DFT results

PET-OMAD-S (machine-learned potential) run on SrMgIn2 in Fm-3m finished: volume = 26.3 Å³ per atom
r2SCAN run on Ba₄Sr₂Se₃Te₃ in P1̄, #2 finished: mean electronic relative permittivity = 5.088, long-wavelength refractive index (mean over directions) = 2.256
WC run on zinc hafnium titanium oxide (Zn₂HfTiO₆) in R3, #146 finished: computed smallest direct gap = 3.268 eV
rev-vdW-DF2 run on WNb₃SSe₇ in P3m1, #156 finished: density of states within about 0.4 eV of the Fermi level = 0.592 states/eV per atom
PET-OMat-S (machine-learned potential) run on Sb₂O₃ in Fdd2, #43 finished: volume = 25.0 Å³ per atom [lab value: Sb2O3 (Fd-3m): volume = 17.17 Å³/atom (diffraction)]
WC run on LiCa₂NTe in P4/mmm, #123 finished: computed band gap = 0.34 eV
B3LYP run on ordered Mg₀.₅Zn₀.₅O in P4̄m2, #115, -2% (001) biaxial strain finished: computed smallest direct gap = 3.853 eV [lab value: Mg0.5Zn0.5O (alloy, P63mc): band gap = 4.5 eV (film)]
OFR2 run on CuAu-ordered CuInS₂ (remark: doubtful: the gap is so narrow that the bands may be crossed or inverted) finished: computed smallest direct gap = 0.094 eV [lab value: CuInS2 (chalcopyrite, I-42d): band gap = 1.54 eV]
PBEsol run on MgScNO in P4/mmm finished: volume = 10.5 Å³ per atom
r2SCAN run on Ca₂RhPt₃ intermetallic in R3̄m, #166 finished: volume = 18.3 Å³ per atom
r2SCAN run on tantalum carbide (TaC₂) in P6/mmm, #191 finished: density of states within about 0.2 eV of the Fermi level = 0.430 states/eV per atom, mean Fermi velocity = 7.970 10⁵ m/s
r2SCAN run on Pt₃Ni₂In intermetallic in P4/mmm, #123 finished: formation energy = -0.20 eV per atom